Computed values

At the optB88-vdW level, BaSr2Ti3O9 [P4/mmm] shows a theoretical minimum direct band gap of 2.091 eV.

According to DFT (PBEsol), Ba₃Ga₃Si₂VO₁₄ [#150] has a ΔEf of -2.62 eV/atom.

When Sn (I41/amd) is measured, the volume is 27.05 Å³/atom (diffraction). According to optB88-vdW, hexagonal diamond Sn [P63/mmc] has a volume of 37.2 Å3/atom.

According to DFT (PBE), PbCu₂PAs [#99] (at 2 GPa) has an electronic DOS in a window of about ±0.2 eV centered on the Fermi energy of 0.353 states/eV per atom.

According to DFT (PBE), VTaO₅ [#25] (+4.5% shear strain between [010] and [001]) has a directional harmonic mean hole mass ⟨1/mh*⟩⁻¹ of 2.868 mₑ, an E_strain of 4.581 meV atom⁻¹ and a tangential stress of 2.438 GPa.

According to MACE-MPA-0+D3(BJ) (machine-learned potential), PbSnO₃ (lead metastannate) [#63] has a Hill-averaged shear modulus GH of 46.39 GPa, a Hill Young's modulus EH of 118.1 GPa and a Poisson's ratio (Voigt–Reuss–Hill average) of 0.273.

At the DFT (PBEsol) level, Nb₃Zr₃C₄ [#156] (at 5 GPa) shows a volume of 13.8 Å3/atom.

At the rev-vdW-DF2 level, TaBiPb₂O₆ [#25] (at 1.5 GPa) shows a largest Bi–ligand distance in the first coordination shell of 2.347 Å and a (V − V0)/V0 of -2.602 %.